Calculated properties

[PBEsol] Fe2IrPtNi4 [Pmm2]: atomic volume = 12 A^3/atom
[PBEsol] K3Sb [P6_3/mmc]: atomic volume = 42 A^3/atom [experiment: volume 42.02 Å³/atom (diffraction)]
[rev-vdW-DF2] rock-salt NbN: atomic volume = 11 A^3/atom [experiment: volume 10.57 Å³/atom (diffraction)]
[MACE-MPA-0+D3(BJ) (machine-learned potential)] MgSnO2 [P4mm]: atomic volume = 17 A^3/atom
[PBEsol] Ni2AsSb [P-6m2], at 4 GPa: atomic volume = 15 A^3/atom
[PBE] TaMo3N4 [R-3m], at 12 GPa: atomic volume = 10 A^3/atom
[MACE-MPA-0 (machine-learned potential)] In3PAs2 [Imm2]: atomic volume = 29 A^3/atom
[PET-MAD-S 1.6 (machine-learned potential)] WMo3 [P2/m], -3% biaxial strain in the (001) plane: atomic volume = 15 A^3/atom
[GFN1-xTB (tight binding)] Sn2Si3Ge5 [C2], -3% uniaxial strain along [100]: atomic volume = 24 A^3/atom
[rev-vdW-DF2] Si7C6Ge [R3m], at 6 GPa: atomic volume = 11 A^3/atom
[PBE] TaWN2 [P3m1], +1.5% biaxial strain in the (0001) plane: atomic volume = 13 A^3/atom
[MACE-MPA-0 (machine-learned potential)] InGaTe2 [I222]: atomic volume = 31 A^3/atom